Q: What does HSE06 give for Rb2TlLuBr6 (Fm-3m, #225)?
A: The theoretical Eg^dir is 4.40 eV.

Q: What does PBE+U give for Pb2FeO3Cl (P2/m)?
A: The net magnetic moment μ is 0.00 μB per atom.

Task: estimate the r2SCAN+U result for V2SeBr3 (Ima2, #46) (remark: the magnetic order is undecided).
Answer: max. atomic moment 2.53 μ_B, magnetization 0.38 T and energy of the lowest non-ferromagnetic order relative to the ferromagnetic state 1 meV per magnetic atom

Task: estimate the r2SCAN result for AcCl3 (P6_3/m, #176).
Answer: bulk elastic modulus 30 GPa

Task: estimate the r2SCAN+U result for MgMn4O8 (Imm2, #44).
Answer: ρ 4.30 g/cc and energy relative to competing phases 60 meV atom⁻¹

Task: estimate the HSE06 result for CuCd2ScTe4 (R-3m, #166).
Answer: theoretical Eg^dir 1.97 eV

Q: What does PBE give for NaMnO4 (Cmcm, #63)?
A: The ρ is 2.37 g/cc, the energy relative to competing phases is -76 meV atom⁻¹ and the cohesive energy per atom is 4.40 eV per atom.

Task: estimate the PBE result for Ce3InP (Pm-3m, #221).
Answer: max. atomic moment 0.72 μ_B, magnetization 0.19 T, abs((N_↑ − N_↓)/(N_↑ + N_↓)) at EF 55 % and energy of the lowest non-ferromagnetic order relative to the ferromagnetic state 22 meV per magnetic atom

Q: What does r2SCAN give for Cs3InH6 (I4/m, #87)?
A: The ρ is 4.06 g/cc, the energy relative to competing phases is 18 meV atom⁻¹ and the cohesive energy per atom is 2.04 eV per atom.

Task: estimate the r2SCAN+D4 result for ZrCl2 (P3m1, #156).
Answer: volume 21.7 Å3/atom
Experiment gives ZrCl2 (R3m) a volume of 21.33 Å³/atom (diffraction).

Q: What does r2SCAN give for Sr3MnN3 (P6_3/m, #176)?
A: The volume is 19.0 Å3/atom.

Q: What does HSE06 give for MnS (P6_3/mmc, #194)?
A: The theoretical energy gap is 2.45 eV.

Q: What does r2SCAN give for LuCuSn (P6_3mc, #186)?
A: The bulk elastic modulus is 89 GPa.

Q: What does PBE give for Ag2CuF4 (P2_1/c, #14)?
A: The heat of formation is -1.20 eV per atom.

Q: What does DD-r2SCANH with spin-orbit coupling give for ThNCl (P4/nmm)?
A: The Eg^dir − Eg (DD-r2SCANH) is 0.32 eV.

Q: What does r2SCAN+U give for CrZrF6 (I4/mmm, #139)?
A: The ρ is 3.06 g/cc and the energy relative to competing phases is 37 meV atom⁻¹.

Task: estimate the r2SCAN+U result for LaCeFe2O6 (Pmc2_1, #26).
Answer: heat of formation -2.83 eV per atom

Q: What does PBE give for AgB6S3 (R-3, #148)?
A: The ρ is 3.74 g/cc, the energy relative to competing phases is 41 meV atom⁻¹ and the cohesive energy per atom is 5.09 eV per atom.

Task: estimate the PBE result for SmRu2 (P63/mmc).
Answer: ρ 10.61 g/cc, energy relative to competing phases -76 meV atom⁻¹ and electronic density of states at the Fermi level N(EF) 1.16 per eV per atom

Q: What does r2SCAN give for NaSbSe2 (P2_1/c, #14)?
A: The ρ is 4.45 g/cc, the energy relative to competing phases is 14 meV atom⁻¹ and the cohesive energy per atom is 2.91 eV per atom.
Measurements on NaSbSe2 (β, NaCl type, high-temperature modification, Fm-3m) find a density of 4.73 g/cm³ (X-ray density).

Q: What does r2SCAN+U give for Rb2CrF4 (P2_1/c, #14) (remark: the magnetic order is undecided)?
A: The net magnetic moment μ is 0.57 μB per atom.

Task: estimate the HSE06 result for elpasolite Rb2NaYF6.
Answer: theoretical Eg^dir 8.86 eV

Task: estimate the r2SCAN with spin-orbit coupling result for half-Heusler ScPdSb (F-43m, #216).
Answer: split-off energy Δ0 at the VBM in r²SCAN 0.214 eV, r²SCAN spin-splitting energy ΔE at the VBM 0.000 meV, conduction-band-edge spin splitting calculated with r²SCAN 3 meV, αR (CBM, r2SCAN) 0.17 eV Å and proportion of conduction band edge spin polarization along one axis, r2SCAN meta-GGA 50 %

Q: What does r2SCAN give for K2Cd2O3 (P2_1/c, #14)?
A: The net magnetic moment μ is 0.00 μB per atom.

Q: What does r2SCAN give for Hf2BeP2 (P6_3/mmc, #194)?
A: The bulk elastic modulus is 156 GPa.

Task: estimate the r2SCAN+rVV10 result for BaSbO2(OH)3 (P-1, #2).
Answer: ρ 5.07 g/cc, energy relative to competing phases 6 meV atom⁻¹ and cohesive energy per atom 4.41 eV per atom

Task: estimate the PBE result for NiV5N4 (P-6m2, #187).
Answer: heat of formation -0.88 eV per atom

Q: What does r2SCAN+rVV10 give for CsIn3As2Te2 (I-4m2)?
A: The heat of formation is -0.62 eV per atom.

Q: What does r2SCAN+U give for LiFe2F6 (C2/m) (element: Li)?
A: The E_hull after complete Li extraction is 96 meV atom⁻¹.

Q: What does PBE give for KMnCl4 (R-3, #148)?
A: The theoretical energy gap is 1.46 eV.

Q: What does HSE06 give for β-ZnC2O4?
A: The theoretical Eg^dir is 5.19 eV.

Q: What does r2SCAN+rVV10 give for VI3 (P63/mcm)?
A: The volume is 35.1 Å3/atom.